DFT results

skutterudite CeOs4P12 by optB86b-vdW -> bulk modulus 179 GPa; vs expt.: bulk modulus 150 GPa (filled skutterudite, LaFe4P12 type, x-ray diffraction)
perovskite neodymium scandium oxide by PBE+D3 -> formation energy -3.55 eV/atom
MnPS3 (C2/m) by vdW-DF3-opt2 -> spin moment of Mn 4.11 μB; vs expt.: ordered moment 4.43 μB (for Mn, by neutron diffraction)
Ti3SiC2 (titanium carbosilicide) (#194) by rev-vdW-DF2 -> volume 11.9 Å³/atom; vs expt.: volume 11.89 Å³/atom (diffraction)
Ba3Sr2Ti5O15 (C2/m) by PBE0 -> volume 12.3 Å³/atom
NaLuS2 (sodium lutetium sulfide) (#166) by PBEsol -> formation energy -1.84 eV/atom
Ga4SnSe7 (Pc) by HSE06 -> formation energy -0.68 eV/atom
VCo3 (P63/mmc) by r²SCANh -> lattice constant a 5.110 Å, lattice constant c 12.676 Å; vs expt.: a = 5.032, c = 12.27 Å (diffraction)
ScOs2 (P63/mmc) by LDA -> formation energy -0.37 eV/atom
monoclinic potassium chlorate(V), structure relaxed at the r²SCAN level by AFQMC -> cohesive energy 2.83 eV per atom
rutile magnesium difluoride by revPBE+D3 -> formation energy -3.48 eV/atom; vs expt.: formation enthalpy -263.5 kcal/mol (single crystal, 298 K)
β-Ge3N4 (P63/m) by OFR2 -> volume 12.4 Å³/atom
C15 Laves phase TaV2 by RPBE -> isotropic shear modulus 33.0 GPa, isotropic Young's modulus 93.4 GPa, isotropic Poisson's ratio 0.417, elastic constant C11 244 GPa, elastic constant C12 159 GPa, elastic constant C13 159 GPa; vs expt.: shear modulus 47.8 GPa (10 K, resonant ultrasound spectroscopy), Poisson's ratio 0.375 (300 K, resonant ultrasound spectroscopy); TaV2 (alloy, Im-3m): Young's modulus 143.8 GPa (295 K, resonant ultrasound spectroscopy)
chalcopyrite copper aluminum selenide by HSE06+D3 -> lattice constant a 5.551 Å, lattice constant c 10.895 Å; vs expt.: a = 5.617, c = 10.92 Å (chalcopyrite, 298 K)
chalcopyrite manganese germanium diarsenide by PBE0 -> lattice constant a 5.876 Å, lattice constant c 11.077 Å
Cu2ZnSnSe4 (copper zinc tin selenide) (#121), structure relaxed at the r²SCAN level by mBJ -> theoretical least direct gap 0.21 eV; vs expt.: Cu2ZnSnSe4 (I-4): band gap 1.0 eV